| Crystal | Space group | System | Method | Remark | Calculated energy band gap [eV] | lab value |
|---|---|---|---|---|---|---|
| C7H7NO2Se4 | P2_1/c, no. 14 | on the lattice of C7H7NO2S4 | r²SCAN+rVV10 | - | 1.27 | - |
| C17H15PO4 | P1, no. 1 | - | r²SCAN+D3(BJ)-ATM | doubtful: the cell isn't fully relaxed | 3.14 | - |
| Al3B4P5As2 | Imm2, no. 44 | - | PBEsol | - | 0.00 | - |
| AgAlGeO4 | I-4, no. 82 | +2.4% biaxial strain in the (001) plane, other dimensions held | DD-PBE0 | - | 3.47 | - |
| Ag2ClI | P3m1, no. 156 | +1.5% uniaxial strain along [11-20], other dimensions held | r2SCAN | - | 1.38 | - |
| K9NTe3 | Pm-3m, no. 221 | - | PBE0-1/3 | - | 1.92 | - |
| Mo2VReS8 | Imm2, no. 44 | +2.4% biaxial strain in the (010) plane | optB88-vdW | - | 0.19 | - |
| GaAl3BP5 | R3m, no. 160 | -0.5% biaxial strain in the (10-10) plane | HSE06 | - | 1.83 | - |
| PbHgTe2 | C2/m | C2/m order | PBEsol | - | 0.00 | - |
| SnPbMg2Se2Te2 | P3m1, no. 156 | -3% biaxial strain in the (0001) plane | LDA | - | 0.78 | - |
| Hf5TeS3 | Cm | - | r2SCAN | - | 0.00 | - |
| ScBiS3 | R3c, no. 161 | -2% biaxial strain in the (0001) plane | LDA | - | 1.35 | - |
| KNa2Cl3 | P-3m1, no. 164 | - | HSE06 | - | 6.37 | - |
| Pd2PtCd2O8 | C2/m, no. 12 | - | HSE06 | - | 2.57 | - |
| Mn2Rh3Sb | P-3m1, no. 164 | +3% biaxial strain in the (0001) plane, other dimensions held | AM05 | - | 0.00 | - |
| K2ScTlCl6 | R3, no. 146 | R3 order with 20% unlike pairs | HSE06 | - | 5.03 | - |
| Mn3P | I-4, no. 82 | +0.8% uniaxial strain along [001] | HSE06 | - | 0.00 | unstrained Mn3P (I-4): band gap 0 eV (a metal, no gap) |
| MgZrIrIn | F-43m | - | HSEsol | - | 1.19 | - |
| CsVCl3 | P6_3/mmc, no. 194 | +1.5% biaxial strain in the (0001) plane | r²SCAN+rVV10 | doubtful: the run may have ended in a false, metastable or unconverged electronic or spin state | 0.00 | - |
| Zn3P2O8 | P-1, no. 2 | -0.75% uniaxial strain along [010] | r²SCAN+D4 | - | 3.99 | - |
| C10H10Fe | P21/c | at 3 GPa | mBJ | - | 3.61 | - |
| NaPrRuH6 | P4/nmm | - | HSEsol | doubtful: the k-points may have missed a band edge, or a crossing of bands | 3.61 | - |
| LaZnPO | R-3m | - | WC | - | 1.18 | LaZnPO (phase not stated): optical gap 1.7 eV (direct allowed; weak absorption tail below 3 eV, assigned with bulk data and calculations, optical absorption) |
| MoCoNi2Si5 | Imm2, no. 44 | -2% biaxial strain in the (100) plane | PBEsol | - | 0.00 | - |
| Mn2Fe3Co2 | Cm, no. 8 | +1.8% shear strain between [010] and [001] | HSE12 | - | 0.00 | - |
| C7H6N4Se3 | P-1, no. 2 | on the lattice of C7H6N4S3 | r²SCAN+D4 | - | 1.56 | - |
| Fe3As2O8 | P-1, no. 2 | +2% biaxial strain in the (001) plane | r²SCAN+rVV10 | - | 0.42 | - |
| Pd3Ag2 | P4/mmm | +2% biaxial strain in the (001) plane | HSE06 | - | 0.00 | - |
| SnPt2S2Se4 | P3m1, no. 156 | +1.5% uniaxial strain along [0001], other dimensions held | HSE06+D3(BJ) | - | 0.00 | - |
| MgAl2GeO6 | P-3m1, no. 164 | -2.4% biaxial strain in the (0001) plane, other dimensions held | r²SCANh | - | 2.13 | - |
| ZrTe5 | Cmcm, no. 63 | +1.5% shear strain between [001] and [010] | rev-vdW-DF2 | - | 0.00 | unstrained ZrTe5 (orthorhombic Cmcm): band gap 0.01 eV (single crystal, 2 K, magneto-optical transmission) |
| C7H5I2NO2 | P-1, no. 2 | - | RS-DDH | - | 4.53 | - |